Calculations on Zr5ScN4 (#12) with PBEsol yield an atomic volume of 14.1 A^3/atom.
Calculations on PtYP (#187) with r2SCAN yield an atomic volume of 19.0 A^3/atom.
Calculations on Rh3Sr2Ge (#166) with r2SCAN yield an atomic volume of 19.0 A^3/atom.
Calculations on Al5Ti2Sc (#139) with revTPSS yield an atomic volume of 16.5 A^3/atom.
In the lab, InLa3N (Pm-3m) shows a volume of 26.96 Å³/atom (diffraction). Calculations on InLa3N (#63) with r2SCAN yield an atomic volume of 27.5 A^3/atom.
With r2SCAN, we obtain for Pt6MnSb (#123) an atomic volume of 15.8 A^3/atom.
Calculations on Ga2Mg5La (#38) with r²SCAN+rVV10 yield an atomic volume of 22.8 A^3/atom.
Calculations on Th4NaSe5 (#139) with r2SCAN yield an atomic volume of 26.0 A^3/atom.
With r2SCAN, we obtain for Fe31Cu (Fm-3m) an atomic volume of 11.7 A^3/atom.
Calculations on V5Ge3C (#193) with r2SCAN yield an atomic volume of 12.7 A^3/atom.
Calculations on MnTcTi4 (#59) with r2SCAN yield an atomic volume of 15.9 A^3/atom.
With r2SCAN, we obtain for HfTiAl (P-3m1) an atomic volume of 18.4 A^3/atom.
With r2SCAN, we obtain for half-Heusler TiRhSb (F-43m) an atomic volume of 19.0 A^3/atom.
With r²SCAN+rVV10, we obtain for stannite-type GaZn2CuSe4 an atomic volume of 22.0 A^3/atom.
With r2SCAN, we obtain for Al2Ga4O9 (#12) an atomic volume of 10.1 A^3/atom.
When Na2SeO3 (P21/c) is measured, the volume is 14.03 Å³/atom (293 K, diffraction). Calculations on disodium selenite (#147) with r²SCAN+rVV10 yield an atomic volume of 13.6 A^3/atom.
With r²SCAN+U, we obtain for MnCa2F6 (#139) an atomic volume of 12.8 A^3/atom.
With r²SCAN+U, we obtain for InCo8B15O32 (#1) an atomic volume of 8.2 A^3/atom.
Calculations on GeSeS (#14) with HSE06+D3 yield an atomic volume of 24.5 A^3/atom.
Calculations on Sc12Bi11AsO48 (#5) with r²SCANh yield an atomic volume of 12.3 A^3/atom.
With r²SCAN+U, we obtain for MnNa2O3 (#12) an atomic volume of 10.3 A^3/atom.
Calculations on Mn7Si3O14 (#4) with r2SCAN yield an atomic volume of 11.3 A^3/atom.
Calculations on SnZnNa2S4 (#82) with PBE0 yield an atomic volume of 24.9 A^3/atom.
With r2SCAN, we obtain for CuCo (#156) an atomic volume of 11.1 A^3/atom.
In experiments on BaBiO3 (P21/c), the volume is 16.36 Å³/atom (diffraction). With r2SCAN, we obtain for low-temperature monoclinic barium bismuth oxide (#14) an atomic volume of 16.6 A^3/atom.
Calculations on Sc5S2 (#15) with r2SCAN yield an atomic volume of 20.3 A^3/atom.
Calculations on ordered CdGe0.5Si0.5As2 (#82) with r2SCAN yield an atomic volume of 24.6 A^3/atom.
With r²SCAN+rVV10, we obtain for CdSb2S4 (#12) an atomic volume of 24.6 A^3/atom.
With r2SCAN, we obtain for Rh5B2 (#15) an atomic volume of 11.7 A^3/atom.
Calculations on Nb24Si48N (#5) (spin polarization neglected) with r2SCAN yield an atomic volume of 14.5 A^3/atom.
Calculations on Cu5Pt5Ba2 (#47) with r2SCAN yield an atomic volume of 17.7 A^3/atom.
With PBEsol, we obtain for dihafnium sulfide (#194) an atomic volume of 18.9 A^3/atom.